Simulation summary

At the DFT-PBEsol level, GeSi9C2 (space group #156) shows an electronic density of states near the Fermi level (within about 0.4 eV) of 0.120 states/eV per atom.
At the MACE-MPA-0 (machine-learned potential) level, BeGePAs (space group #160) (remark: without LO-TO splitting) shows a highest Γ-point phonon frequency of 490 1/cm.
At the DFT (LDA) level, the hexagonal CdTe(10-10) surface (thickness t = 8.1 Å) shows an ionisation energy of 5.55 eV. Measurements on CdTe (F-43m) find an ionisation energy of 5.8 eV.
According to DFT-PBE, the niobium carbide NbC (space group #194) has an a of 3.118 angstrom and a lattice constant c of 5.346 angstrom.
At the PBE+D3(BJ) level, Bi2Sb2SeS3Te2 (space group #6) shows a m_e* of 0.15 mₑ.
At the DFT-PBE level, a (111) thin film of Al (~12 Å thick, outermost Al replaced by Sn) shows a WF of 3.86 eV.
According to HSE06@PBE, the cadmium zirconium oxide CdZrO3 (space group #161) has a calculated largest spacing between adjacent energy levels near the Fermi level of 4.156 eV and a calculated gap between the highest occupied and lowest unoccupied levels of 4.156 eV.
At the DFT (LDA) level, Si_Ga in In3GaSe3S (space group #156) (1 in every 4 substituted) (remark: doubtful: it includes the strain energy of another functional's geometry) shows a substitutional energy of 1.49 eV.
At the DFT (LDA) level, neutral Pt_W in WPtS3Te (space group #156) (supercell of 24 atoms) shows an electronic density of states near the Fermi level (within about 0.4 eV) of 0.622 states/eV per atom.
At the HSE06@PBE level, the corundum-type Ga2O3(0001) surface (thickness t = 6.7 Å) shows a calculated bandgap of 4.85 eV. Experimentally, bulk Ga2O3 (α, corundum, R-3c) has a band gap of 5.1 eV.
According to PET-OMat-S (machine-learned potential), beta-Si3N4 (space group #176) has an average volume per atom of 10.6 Å³ per atom. Measurements on Si3N4 (P63/m) find a volume of 10.39 Å³/atom (200 K, diffraction).
According to HSE06@PBE, the (11-20) face of cadmium mercury sulfide CdHgS2 (space group #156) (thickness t = 6.2 Å) has a calculated smallest direct gap of 2.550 eV.
According to MACE-MPA-0+D3(BJ) (machine-learned potential), the scandium gallium oxide ScGa3O6 (space group #148) has a bulk modulus B of 160 GPa.
At the HSE06@PBE level, the LiBeBO3(010) surface (space group #2) (thickness t = 7.9 Å) shows a calculated smallest direct gap of 6.398 eV.
At the DFT-PBEsol level, V3AsP2 (space group Cmcm) shows an average volume per atom of 13.6 Å³ per atom.
At the DFT-PBE level, Cs2TiCl3Br3 (space group #160) (remark: doubtful: it includes the strain energy of another functional's geometry) shows a formation energy of -1.76 eV per atom.
According to RPBE, the C54 TiGe2(100) surface (space group #70) (thickness t = 6.3 Å) has a calculated bandgap of 0.00 eV. In the lab, bulk TiGe2 (Fddd) shows a band gap of 0 eV (metallic, no gap).
According to PET-OMat-S (machine-learned potential), Ga_Ge (4-fold site) in Ge2SiN4 (space group #160) (1 in every 8 substituted) has a substitutional energy of 0.56 eV.
At the DFT (LDA) level, the (100) surface of HfTiN (space group Pmn21) (7.9 Å film) shows a WF of 3.47 eV.
At the RPBE level, a (10-10) film of SnCu (about 11 Å thick, with Al for the outermost Sn) shows a calculated bandgap of 0.00 eV.
According to DFT-PBE, the PtPdGeSi(100) surface (space group #31) (thickness t = 7.2 Å) has an average nearest-neighbor distance of 2.422 angstrom, a slab thickness between the outermost nuclei of 5.535 angstrom and a minimum nearest-neighbour distance of 2.346 angstrom.
According to PET-OMAD-S (machine-learned potential), TiTaGeSi3 (space group #5) has a modulus of rigidity (Hill average) of 112.1 GPa, an E_VRH of 270.4 GPa, a ν_H of 0.206, a v_L (polycrystal) of 6.407 km/s, a v_t (polycrystal) of 3.900 km/s and a Debye temperature from elastic constants of 526.2 K.
According to HSE06@PBE, a (010) thin film of barium tin sulfide BaSnS2 (~12 Å thick, outermost Ba replaced by Sr) has a calculated smallest direct gap of 2.432 eV.
At the DFT-PBE level, the vanadium manganese boride VMnB (space group #69) shows a magnetic moment per atom of 0.10 Bohr magnetons per atom.
At the DFT-PBEsol level, spinel Cu2GeO4 shows an average volume per atom of 11.0 Å³ per atom.
At the DFT (r2SCAN) level, SrEuGe4 (space group I-4m2) shows a calculated bandgap of 0.00 eV.
According to DFT-PBE, the intermetallic Fe2PtNi(010) surface (space group #12) (thickness t = 6.7 Å) has a WF of 4.44 eV.
According to PET-OMat-S (machine-learned potential), neutral V_Ge in lead germanide PbGe (space group #216) (in the lead-rich limit, using a cell of 32 atoms) has a defect formation enthalpy ΔH_f of 0.96 eV.
According to PBE+D3, a neutral Bi vacancy (site 2 of 2) in a sheet of Bi2InSbTe6 (20-atom cell, from the pure elements) (remark: doubtful: it includes the strain energy of another functional's geometry) has a defect formation enthalpy ΔH_f of 2.28 eV.
According to DFT-PBEsol, As_Sb in rhombohedral Sb (doped with 6.25% arsenic) (remark: doubtful: the k-mesh, or the interpolation on it, may be too coarse) has an electronic density of states near the Fermi level (within about 0.4 eV) of 0.185 states/eV per atom.
According to vdW-DF-cx, the (110) surface of Ge2N2O (space group Cmc21) (19.7 Å film) has an EA of 4.50 eV.
At the DFT-PBE level, the zinc-blende HgSe(110) surface (thickness t = 4.4 Å) shows an average nearest-neighbor distance of 2.616 angstrom, a slab thickness between the outermost nuclei of 2.627 angstrom and a minimum nearest-neighbour distance of 2.616 angstrom.